When CsScC2S6 [R-3] is calculated with DFT (PBEsol), the computed lowest direct band-gap energy E_dir is 1.212 eV.
We ran DFT (r2SCAN) on Ga5P2As2Sb [R3m] (+1% biaxial strain in the (10-10) plane) and found that its computed bandgap energy is 0.00 eV.
Experimentally, LaAuSb (P63/mmc) has a volume of 26.13 Å³/atom (295 K, diffraction). When LaAuSb [P63mc] is calculated with DFT-LDA, the volume per atom is 25.7 Å³ per atom.
When ZnN6 [C2] is calculated with hybrid DFT (HSE06), the computed bandgap energy is 5.01 eV.
We ran PET-OMat-S (machine-learned potential) on FePt5 [Cmmm] and found that its formation energy from the elements is -0.16 eV per atom.
In the lab, KO (Cmce) shows a volume of 19.10 Å³/atom (diffraction). When potassium peroxide [C2/m] is calculated with DFT (r2SCAN), the volume per atom is 19.4 Å³ per atom.
We ran HSE03 on HfCrAg [P4/nmm] and found that its computed bandgap energy is 0.00 eV.
We ran hybrid DFT (HSE06) on Cu2CdSnSeSTe2 [Cm] (remark: doubtful) and found that its computed bandgap energy is 0.52 eV.